| compound | space group | case | method | magnetic moment [μB/atom] | expt. |
|---|---|---|---|---|---|
| intermetallic MnFeNi6 | P4/mmm | - | DFT-PBE | 1.26 | - |
| rubidium vanadium sulfide (Rb4VS4) | P-43m | ε_biax = +2% in the (110) plane | revPBE | 0.11 | - |
| strontium lanthanum vanadium oxide (Sr4LaV5O15) | C2/m | - | DFT-r2SCAN | 0.16 | - |
| Sr2SnRuO6 | P4/mmm | - | DFT-r2SCAN | 0.21 | - |
| NaCl-type ErSb | - | ε_biax = +2% in the (111) plane | DFT-PBE | 1.34 | - |
| intermetallic ErAl2 | Fd-3m | - | DFT-r2SCAN | 1.05 | net moment 2.57 μB/atom (in a field of 7 T along [111], at 2 K, by dc magnetometry, on a single crystal) |
| Ni8CO | P4/mmm | ferromagnetically ordered | DFT-PBE | 0.26 | - |
| ruthenium tungsten oxide (RuWO5) | I4mm | - | DFT-PBE | 0.01 | - |
| intermetallic CoPtAl2 | P4/mmm | - | optB86b-vdW | 0.19 | - |
| sodium iron oxide (Na2FeO3) | Cmc2_1 | ε_biax = +0.5% in the (001) plane | LDA+U | 0.00 | - |
| molybdenum iron nitride (Mo3FeN4) | P2/m | +3% axial strain along [010] at fixed cross-section | DFT-PBE | 0.33 | - |
| hafnium vanadium oxide (HfVO4) | P-4m2 | using the HfSnO4 cell parameters | DFT-r2SCAN | 0.17 | - |
| copper indium fluoride (CuInF4) | Cmmm | +1.8% [010]/[100] shear strain | PBE+U | 0.02 | - |
| tantalum manganese boride (TaMnB4) | R3m | ε_biax = -2% in the (0001) plane | DFT-PBE | 0.22 | - |
| intermetallic La6Rh4Co13 | Im-3m | - | DFT-PBE | 0.77 | - |
| intermetallic MnNiAlSn | F-43m | - | MS2 | 0.96 | - |